optB86b-vdW predicts that C2Cl6 [R-3] has an atomic volume of 21.9 Å³/atom. When C2Cl6 (Pnma) is measured, the volume is 22.18 Å³/atom (85 K, diffraction).
r²SCAN predicts that Mo3ZnGa2B3 (molybdenum zinc gallium boride) [Cmcm] has a shear modulus of 127.5 GPa and a Young's modulus of elasticity of 321 GPa.
r²SCAN predicts that Li3SbO4 [I4/mmm] has a ρ_calc of 4.70 g/cm³ and an atomization energy per atom of 4.29 eV per atom.
isotropic Eliashberg theory in PBEsol gives the Y-Zr compound YZr2 [P6/mmm] an isotropic Eliashberg Tc of 3.3 K.
DD-RSH-CAM with spin-orbit coupling predicts that chalcopyrite CdSiAs2 has a computed excess of the smallest direct bandgap over the fundamental bandgap at the DD-RSH-CAM level of 0.00 eV.
r²SCAN gives the Ba-Pt-Zn compound BaPtZn2 [Cmcm] an unscreened plasma frequency ωp from the r²SCAN functional of 4.18 eV, a r2SCAN square-wire resistivity ρ (w = 8 nm, T = 300 K) of 34.1 μΩ·cm, an electrical resistivity due to phonon scattering at 77 K, calculated with Ziman's formula and the r2SCAN functional of 6.72 μΩ·cm, a phonon-limited (1/ρ)(dρ/dT) at T = 300 K from r2SCAN of 0.344 % per K, a Drude relaxation time at 300 K (r2SCAN) of 8.8 fs and a maximum-to-minimum directional resistivity ratio of 2.89.
GGA-PBEsol predicts that the Na-Zn-Sn compound NaZnSn [P4/nmm] has a ρ(300 K) of 30.5 μΩ·cm.
r²SCAN predicts that RbSbS2 [P-1] has an effective mass of electrons of 0.92 m_0.